formula & space group & case & method & result & experiment \\
\hline
PbF$_2$ & P6$_3$mc, hexagonal & - & G0W0 with spin-orbit coupling & computed band gap 6.32 eV & PbF2 (Fm-3m): band gap 5.84 eV (298 K, reflectance) \\
GaSrC$_3$ & P6/mmm, hexagonal & - & DFT (r2SCAN) & formation energy -0.29 eV/atom & - \\
perovskite CaRbH$_3$ & - & - & G0W0@r2SCAN (with r2SCAN's spin-orbit coupling added) & computed least direct gap by G0W0 with spin-orbit coupling 6.21 eV; computed excess of the least direct gap over the band gap by G0W0 with spin-orbit coupling 0.00 eV & - \\
Li2SnTeO6 & R3 & temperature: 300, carriers: electrons, doping: 19 & r2SCAN's bands with HSE06's correction to the gap (with spin-orbit coupling) & computed band gap with spin-orbit coupling 3.83 eV & Li2SnTeO6 (Pnn2): band gap 4.0 eV \\
ZnLi$_2$GeS$_4$ & Pmn2$_1$, orthorhombic & - & DFT (r2SCAN) & magnetic moment 0.00 μB/atom & - \\
ordered Hf$_{0.5}$Zr$_{0.5}$O$_2$ & P2$_1$/c, monoclinic & - & DFT (r2SCAN) & computed band gap 4.28 eV & - \\
AlGeTe & R-3m & - & vdW-DF3-opt2 & density 4.45 g/cm³; energy above competing phases -29 meV/atom & - \\
LuBC & Cmcm, orthorhombic & - & DFT (PBE) & magnetic moment 0.00 μB/atom & - \\